Simulation summary

## ordered GaP₀.₄As₀.₄Sb₀.₂ (Imm2, no. 44)
DFT-PBEsol results
bulk modulus: 70 GPa

## In₅AlP₄Sb₂ (P3m1, no. 156)
GAM results
bulk modulus: 47 GPa

## zinc-blende ZnS (F-43m)
DFT (LDA) results
bulk modulus: 87 GPa
expt.: bulk modulus = 76.9 GPa (zincblende, experimental value quoted from literature)

## Ba₂CaTaS₆ (C2/m, no. 12)
DFT-PBEsol results
bulk modulus: 55 GPa

## TiCu3 (Fm-3m)
DFT-PBEsol results
bulk modulus: 161 GPa

## Bi2O2Se (I4/mmm), at 5 GPa
DFT-r2SCAN results
bulk modulus: 110 GPa

## Ti₅W₄ (P-3m1, no. 164)
DFT-PBEsol results
bulk modulus: 178 GPa

## K2VMnF6 (Fm-3m)
PBEsol+U results
bulk modulus: 69 GPa

## NaCdPS₄ (I-4, no. 82)
MACE-MPA-0 (machine-learned potential) results
bulk modulus: 24 GPa

## Mn₃Si (Pm-3n, no. 223)
DFT-r2SCAN results
remark: doubtful: the run may have ended in a false, metastable or unconverged electronic or spin state
bulk modulus: 290 GPa

## Pb3MgPtTe5 (R3m)
PET-OMat-S (machine-learned potential) results
bulk modulus: 46 GPa

## HfMnAu4 (P4/mmm)
DFT-PBEsol results
bulk modulus: 160 GPa

## Sr₂Mg₅Ga₃ (Amm2, no. 38)
PET-MAD-S 1.6 (machine-learned potential) results
bulk modulus: 36 GPa

## ZrMn₂S₆ (P-3m1, no. 164)
rVV10 results
bulk modulus: 39 GPa

## La₂PdTe (R-3m, no. 166)
DFT-HSE06 results
bulk modulus: 56 GPa

## MgRhPdZn (F-43m, no. 216)
DFT (LDA) results
bulk modulus: 165 GPa